Crystal & Space group & Case & Theory & Remark & Result & experiment \\
\hline
trigonal Ti$_{2}$SSe$_{3}$ & P3m1 & - & PBE+D3(BJ) & without LO-TO splitting & top optical phonon 361 cm-1 & - \\
monoclinic SrMn$_{2}$O$_{4}$ & C2/c & - & GGA-PBE & - & calculated band gap 1.75 eV & - \\
rhombohedral Bi$_{8}$Te$_{9}$ & R$\bar{3}$m & +1.5% biaxial strain in the (0001) plane & PBE+D4 & - & energy relative to the unstrained cell 3.213 meV/atom; mean in-plane stress, positive in tension 0.979 GPa & - \\
tetragonal AgCuIn$_{4}$ & I422 & - & GGA-PBE & - & energy of formation 0.00 eV/atom & - \\
W2MoO9 & Cmmm & -2% biaxial strain in the (001) plane & HSE06@PBE & - & calculated smallest direct gap 2.729 eV & - \\
LuAuSn & F-43m & +0.8% uniaxial strain along [001] & PET-OMAD-S (machine-learned potential) & - & energy relative to the unstrained cell 0.416 meV/atom; uniaxial stress, positive in tension 0.715 GPa & - \\
rhombohedral Sc$_{3}$GaN$_{4}$ & R$\bar{3}$m & -2.4% biaxial strain in the (0001) plane & MACE-MPA-0+D3(BJ) (machine-learned potential) & - & energy relative to the unstrained cell 21.07 meV/atom; mean in-plane stress, positive in tension -13.71 GPa & - \\
Al2NP & P3m1 & +2% biaxial strain in the (0001) plane & GGA-PBEsol & - & volume 15.4 Å³/atom & - \\
Mo2Ta2CN3 & P3m1 & - & PW91 & - & density of states within about 0.2 eV of the Fermi level 0.315 states/eV per atom & - \\
hexagonal TiCoSi & P$\bar{6}$2m & -3.6% biaxial strain in the (11-20) plane & revPBE & - & density of states within about 0.2 eV of the Fermi level 0.842 states/eV per atom & - \\
orthorhombic CaCuOTe & Pmmm & - & GGA-PBEsol & - & calculated band gap 0.00 eV & - \\
rhombohedral MgZnO$_{2}$ & R$\bar{3}$m & - & HSE06@PBE & - & calculated smallest direct gap 4.555 eV & MgZnO2 (alloy, P63mc): band gap = 4.5 eV (film) \\